Calculations on tetragonal YPt$_5$Al$_2$ (I4/mmm) with optB88-vdW (remark: doubtful: it includes the strain energy of another functional's geometry) yield a formation energy from the elements of -1.09 eV atom⁻¹.

With GGA-PBEsol, we obtain for the (11-20) surface of trigonal Zr$_4$CN$_3$ (P-3m1) (thickness t = 6.4 Å) an electronic density of states near the Fermi level (within about 0.2 eV) of 0.666 states/eV per atom.

Calculations on the (10-10) surface of hexagonal Ti$_2$TaZn$_6$ (P6/mmm) (thickness t = 18.9 Å) with r²SCAN yield an electronic density of states near the Fermi level (within about 0.2 eV) of 0.818 states/eV per atom.

With HSEsol, we obtain for a sheet of InTe (R-3m) (3 layers) a calculated bandgap of 1.27 eV. When InTe (P63/mmc) is measured, the band gap is 2.1 eV (film, 1 layer, scanning tunnelling spectroscopy).

With HSE06, we obtain for Rh substituting for In in thortveitite-type indium disilicate (1/8 substitution) a calculated largest gap near E$_F$ of 3.874 eV and a calculated HOMO-LUMO gap of 3.874 eV.

Calculations on the (100) surface of tetragonal dinickel silicide (P4/nmm) (thickness t = 8.5 Å) with HSE06 yield an electronic density of states near the Fermi level (within about 0.2 eV) of 0.181 states/eV per atom.

Calculations on the (110) surface of tetragonal CaIrP (I4$_1$md) (thickness t = 11.7 Å) with HSE06 yield a work function φ of 3.68 eV.

With HSE06, we obtain for Se substituting for Te (site 3 of 3) in monoclinic Ag$_2$SnTe$_3$ (Cc) (1/18 substitution) a calculated largest gap near E$_F$ of 0.450 eV and a calculated HOMO-LUMO gap of 0.450 eV. Experiment gives undoped Ag2SnTe3 (phase not stated) a band gap of 0.08 eV (thermal gap, transport).

With optB88-vdW, we obtain for neutral antisite W on the Te sublattice in 2H-tungsten ditelluride (24-atom supercell) a calculated HOMO-LUMO gap of 0.000 eV.

Calculations on a (11-20)-oriented slab of InAl$_2$NAs$_2$ (around 8 Å in thickness, indices relative to the ordered structure's axes, outermost As exchanged for P) with LDA yield an electron affinity χ of 4.72 eV.

Calculations on S substituting for O (4-fold site) in orthorhombic gadolinium nickelate (1/24 substitution) with r²SCAN (remark: doubtful) yield a total spin moment per cell of 64 Bohr magnetons.

With HSE06+D3, we obtain for monoclinic LiH$_3$S$_2$ (C2/m) a theoretical density of 1.246 g/cm3, a mean nearest-neighbour (NN) spacing of 1.533 Å, an a of 9.586 Å, a lattice constant b of 10.35 Å, a lattice parameter c of 4.211 Å and a conventional unit cell angle β of 109.0 °.

With GGA-PBEsol, we obtain for the (100) surface of Pd7Ni5 (C2/m) (16.3 Å film) a work function φ of 5.11 eV.

With PBEsol+DMFT, we obtain for orthorhombic Ti$_5$MnPt$_6$ (Immm) a largest persistent d-electron local moment in the paramagnet of 3.453 Bohr magnetons and a largest instantaneous d-electron local moment of 3.638 Bohr magnetons.

Calculations on B substituting for C (site 4 of 6) in rhombohedral ordered SnSi$_{2.5}$Ge$_{0.5}$C$_3$ (R3m) (1/18 substitution) with GGA-PBEsol (remark: doubtful: it relaxed to a cell whose proportions differ from the given one's by over 8%) yield an energy of substitution of -0.35 eV.

Calculations on the (010) surface of HgZn4SeTe4 (Cm) (6.4 Å film) with GGA-PBEsol yield an E$_{vac}$ − E$_{VBM}$ of 5.26 eV.